Simulation summary

Calculations on Cs$_2$I$_4$Zn [P2$_1$/m] (on the lattice of Cs2CdI4) with PET-MAD-S 1.6+D3(BJ) (machine-learned potential) yield a bulk modulus of 7 GPa.
Calculations on Al$_2$CdMg$_2$S$_6$ [C2/m] with PET-OMat-S (machine-learned potential) yield a bulk modulus of 61 GPa.
With DFT-PBEsol, we obtain for CaCd2SSe2 [Imm2] a bulk modulus of 48 GPa.
Calculations on Lu6O3N2 [C2/m] with DFT-PBEsol yield a bulk modulus of 154 GPa.
With SevenNet-l3i5 (machine-learned potential), we obtain for BaO$_6$PbSn$_2$ [Pmm2] a bulk modulus of 125 GPa.
With PET-OMat-S (machine-learned potential), we obtain for Co$_4$Si$_4$TaV$_3$ [Pm] a bulk modulus of 210 GPa.
With rev-vdW-DF2, we obtain for Al$_2$GeO$_6$Zn [P-3m1] (on the lattice of ZnGa2GeO6) a bulk modulus of 58 GPa.
Calculations on BaCaO2 [P4/mmm] with HISS yield a bulk modulus of 93 GPa.
With DFT-PBEsol, we obtain for Ca$_4$ClS$_2$Sb [I4/mmm] (on the lattice of Ca4AsS2Cl) a bulk modulus of 61 GPa.
Calculations on CuSbSn [F-43m] with vdW-DF-cx yield a bulk modulus of 67 GPa.
With DFT-PBEsol, we obtain for RbNiO6I [P312] a bulk modulus of 58 GPa.
Calculations on GeN$_4$Sc$_2$Zn [I-42m] with MACE-MPA-0+D3(BJ) (machine-learned potential) yield a bulk modulus of 119 GPa.
Calculations on NbO$_8$Rb$_3$ [I-42m] with DFT-HSE06 yield a bulk modulus of 29 GPa.
Calculations on In2AlGa5P6Bi2 [Pm] with PET-MAD-S 1.6 (machine-learned potential) yield a bulk modulus of 61 GPa.
Calculations on Bi$_2$InS$_4$ [Pbam] with MACE-MPA-0 (machine-learned potential) (remark: doubtful: it relaxed to a cell whose proportions differ from the given one's by over 8%) yield a bulk modulus of 11 GPa.
In experiments on P2Zn (P41212), the bulk modulus is 63.6 GPa (single crystal, ultrasonic velocities). With PET-MAD-S 1.6 (machine-learned potential), we obtain for P$_2$Zn [Pna2$_1$] a bulk modulus of 71 GPa.